vdW-DF2 gives a freestanding sheet of orthorhombic ordered W0.5Mo0.5O3 [Pmn21, orthorhombic] (number of layers: 1) (remark: doubtful) an ionisation energy of 8.3 eV.

PBE predicts that a (100)-oriented film of SrZnPF (t ≈ 8 Å, outermost Zn atoms replaced with Mg) has an ionisation energy of 3.5 eV.

PBEsol gives the (100) surface of ScGaN2 [Pmn21] (5.0 Å film) an ionisation energy of 4.5 eV.

HSE06@PBE predicts that a sheet of Si2Ge2H (with Br for the outermost H) has an ionisation energy of 5.7 eV.

PBEsol gives the (11-20) surface of HgZnS2 [R3m] (4.0 Å film) an ionisation energy of 5.9 eV.

LDA gives a freestanding sheet of 3R-MoS2 (number of layers: 1) an ionisation energy of 6.2 eV. In the lab, MoS2 (2H monolayer, P63/mmc) shows an ionisation energy of 6.02 eV (monolayer, UPS).

PBE gives a (1 0 0)-oriented surface of orthorhombic Al2CO [Ima2, orthorhombic] (7.9-Å-thick slab) an ionisation energy of 4.9 eV.

PBE+D3(BJ) gives a freestanding sheet of orthorhombic Al2PCl [Pmn21, orthorhombic] (2 monolayers) an ionisation energy of 6.1 eV.

PBEsol+D3(BJ) predicts that the (110) surface of zinc-blende InP [F-43m] (12.5 Å film) has an ionisation energy of 5.2 eV. As measured, it has an ionisation energy of 5.69 eV ((110) face, photothreshold).

PBE predicts that a (0 1 0)-oriented surface of monoclinic Li2GaAlO4 [C2/m, monoclinic] (5.8-Å-thick slab) has an ionisation energy of 6.3 eV.

PBEsol+D3(BJ) gives a (1 1 0)-oriented surface of rock-salt CsCl [Fm-3m, cubic] (12.2-Å-thick slab) an ionisation energy of 5.4 eV. When CsCl (Pm-3m) is measured, the ionisation energy is 7.71 eV (photoelectric threshold).

HSE06@PBE predicts that a (11-20)-oriented surface of trigonal ordered Ga0.5Al0.5N [P3m1, trigonal] (7.9-Å-thick slab) has an ionisation energy of 6.6 eV.

rSCAN gives a freestanding sheet of Bi2Sb4Te9 an ionisation energy of 5.3 eV.

HSE06@PBE predicts that the (100) surface of HfGeO4 [Cmmm] (6.5 Å film) has an ionisation energy of 9.3 eV.

r2SCAN+rVV10 predicts that a (11-20)-oriented film of InGaPAs (about 8 Å thick, orientation given in the ordered crystal's axes, with antimony in place of the outermost arsenic) has an ionisation energy of 5.2 eV.

LDA gives a freestanding sheet of rhombohedral ordered In0.5Ga0.5S [R3m, rhombohedral] (3 monolayers) (remark: doubtful) an ionisation energy of 6.3 eV.

PBE0@PBE predicts that a (1 0 0)-oriented surface of orthorhombic Cs3BrI2 [Cmmm, orthorhombic] (12.6-Å-thick slab) has an ionisation energy of 5.9 eV.

HSE06@PBE gives a (11-20)-oriented film of ordered In0.5Ga0.5N (~8 Å thick, indexed on the ordered crystal's axes) an ionisation energy of 6.1 eV.

rSCAN gives a (1 0 0)-oriented surface of orthorhombic AlGa2P3 [Cmc21, orthorhombic] (5.8-Å-thick slab) an ionisation energy of 6.0 eV.

PBEsol predicts that a (11-20)-oriented surface of rhombohedral InGaPSb [R3m, rhombohedral] (4.2-Å-thick slab) has an ionisation energy of 5.2 eV.

LDA predicts that the (100) surface of InGa2Sb3 [I-4m2] (8.7 Å film) has an ionisation energy of 4.7 eV.

HSE06@PBE gives a (11-20)-oriented surface of rhombohedral CdMgSSe [R3m, rhombohedral] (4.2-Å-thick slab) an ionisation energy of 6.9 eV.

PBE gives neutral Se_Te in a sheet of WSeTe (calculated in a cell of 36 atoms) (remark: doubtful) an ionisation energy of 4.8 eV.

r²SCAN predicts that a (11-20)-oriented surface of rhombohedral CdZnSeTe [R3m, rhombohedral] (6.6-Å-thick slab) has an ionisation energy of 5.7 eV.